Simulation summary

| compound | space group | case | method | average volume per atom [Å³/atom] | experimental value |
|---|---|---|---|---|---|
| Ge$_{5}$Si | Imm2, #44 | +1% (001) biaxial strain | r2SCAN | 22.6 | - |
| ZnCdSi$_{2}$O$_{6}$ | R3, #146 | at a pressure of 10 GPa | PET-MAD-S 1.6 (machine-learned potential) | 9.2 | - |
| SrSc$_{2}$HfO$_{6}$ | R32, #155 | at a pressure of 12 GPa | PBEsol | 11.6 | - |
| zinc-blende Si$_{0.5}$Ge$_{0.5}$ | - | - | optB88-vdW | 22.2 | - |
| InGa$_{3}$Te$_{2}$Se$_{2}$ | P3m1, #156 | - | vdW-DF-cx | 28.9 | - |
| HfPdSi | Pnma, #62 | - | r²SCAN+rVV10 | 15.9 | volume 16.05 Å³/atom (diffraction) |
| rhombohedral lithium niobate | R3c, #161 | - | LDA | 10.2 | volume 10.55 Å³/atom (diffraction) |
| YReOs$_{2}$Si$_{2}$ | Cmmm, #65 | - | optB86b-vdW | 16.4 | - |
| HgAs2O6 | P-31m | +0.75% biaxial strain in the (0001) plane | PBE | 12.3 | unstrained HgAs2O6 (P-31m): volume 11.28 Å³/atom (293 K, diffraction) |
| NbS$_{2}$Cl$_{2}$ | C2/m, #12 | -2.4% uniaxial strain parallel to [100] | r²SCAN+D3(BJ) | 21.2 | unstrained NbS2Cl2 (C2/m): volume 21.75 Å³/atom (diffraction) |
| HfRuSi$_{4}$ | Amm2, #38 | at a pressure of 4 GPa | PBE | 14.5 | - |
| hexagonal lithium antimonide | P6$_{3}$/mmc, #194 | - | LDA | 18.6 | volume 19.88 Å³/atom (diffraction) |
| CSi$_{7}$ | P3m1, #156 | - | MEAM (force field) | 17.5 | - |
| Bi$_{5}$SbTe$_{6}$ | P3m1, #156 | +1.5% (0001) biaxial strain | PET-MAD-S 1.6+D3(BJ) (machine-learned potential) | 34.6 | - |
| AgO (silver(II) oxide) | P4$_{2}$/mmc, #131 | +1.6% (001) biaxial strain | PET-OMAD-S (machine-learned potential) | 14.4 | unstrained AgO (C2/c): volume 13.31 Å³/atom (diffraction) |
| CuSn$_{3}$O$_{4}$ | P4mm, #99 | - | vdW-DF-cx | 16.4 | - |
| WMoS3Se | P3m1 | - | PBE+D3(BJ) | 17.9 | - |
| PbTiCSn | P3m1, #156 | at a pressure of 2 GPa | rev-vdW-DF2 | 20.8 | - |
| P (phosphorus) | Cmce, #64 | - | PBE+D3 | 19.5 | volume 19.03 Å³/atom (293 K, diffraction) |
| ordered Mg$_{0.5}$Zn$_{0.5}$F$_{2}$ | Cmmm, #65 | -0.8% uniaxial strain parallel to [010] | PBE | 11.9 | - |
| InGaAlSb3 | P3m1 | - | PBE | 32.1 | - |
| NiSi (nickel monosilicide) | Fm$\bar{3}$m, #225 | - | optB86b-vdW | 13.2 | NiSi (Pnma): volume 12.15 Å³/atom (diffraction) |
| gamma-TiCu | P4/nmm | - | PBEsol | 13.8 | volume 14.22 Å³/atom (diffraction) |
| Zr$_{2}$TiPdSi$_{4}$ | Pm, #6 | +1.5% uniaxial strain parallel to [001] | MACE-MPA-0 (machine-learned potential) | 16.1 | - |
| PtNiCu$_{3}$ | R3m, #160 | +2% (0001) biaxial strain | EAM (force field) | 12.4 | - |
| SnSi3 | P3m1 | +1.2% uniaxial strain along [1-100] | PBEsol | 23.4 | - |
| K$_{5}$LiS$_{3}$ | P$\bar{6}$2m, #189 | - | PBE | 32.5 | - |
| Na$_{2}$O (sodium oxide) | P6$_{3}$/mmc, #194 | at a pressure of 0.5 GPa | PBE | 13.5 | Na2O (Fm-3m) at ambient pressure: volume 14.25 Å³/atom (diffraction) |
| CsCl-type MgSc | - | - | PBE | 23.3 | - |
| Ca$_{2}$SbTaO$_{6}$ | I4/m, #87 | - | LDA | 13.2 | - |
| Zr$_{3}$Si$_{3}$N$_{8}$ | P$\bar{6}$, #174 | - | PBE | 13.8 | - |
| Ag$_{2}$In | P6$_{3}$/mmc, #194 | - | PBE | 19.8 | - |